Calculated properties

hexagonal lithium iodide, (10-10) slab, film 4.0 angstroms in thickness by PBE+D2 => VBM depth below vacuum 6.62 eV [experimental value: LiI (Fm-3m): ionisation energy 7.3 eV (photoemission threshold)]
ordered Ga0.5Al0.5N [#160], (11-20) slab, film 4.7 angstroms in thickness by DFT-PBEsol => VBM depth below vacuum 5.41 eV
r-boron nitride, sheet, 1-layer by r²SCAN+rVV10 => VBM depth below vacuum 6.04 eV
rutile titania, (110) slab, film 9.7 angstroms in thickness by PBE+U => VBM depth below vacuum 7.40 eV [experimental value: ionisation energy 8 eV ((110) face)]
ordered W0.5Mo0.5S2 [#59], sheet, 3 ML by HSEsol => VBM depth below vacuum 5.68 eV
tetragonal hafnia, (100) slab, film 5.3 angstroms in thickness by PBE0@PBE => VBM depth below vacuum 5.99 eV
GST124 (GeSb2Te4) [#160], sheet, 2 ML by SCAN (remark: doubtful) => VBM depth below vacuum 4.31 eV
Ga3P2As [#44], (010) slab, film 11.7 angstroms in thickness by DFT (LDA) => VBM depth below vacuum 5.20 eV
ordered InTe0.5Se0.5 [#160], sheet, 1-layer by r²SCAN+D3(BJ) (remark: doubtful) => VBM depth below vacuum 5.56 eV
low quartz (silicon dioxide), (0001) slab, film 5.4 angstroms in thickness by HSE06@PBE => VBM depth below vacuum 9.64 eV [experimental value: SiO2 (amorphous): ionisation energy 9.4 eV]
zinc-blende tin carbide [#216], (110) slab, 5.4 Å film with H-terminated surfaces by DFT (LDA) => VBM depth below vacuum 4.85 eV
GeSi2 [#74], (010) slab, 17.5 Å film with H-terminated surfaces by DFT-PBE => VBM depth below vacuum 4.41 eV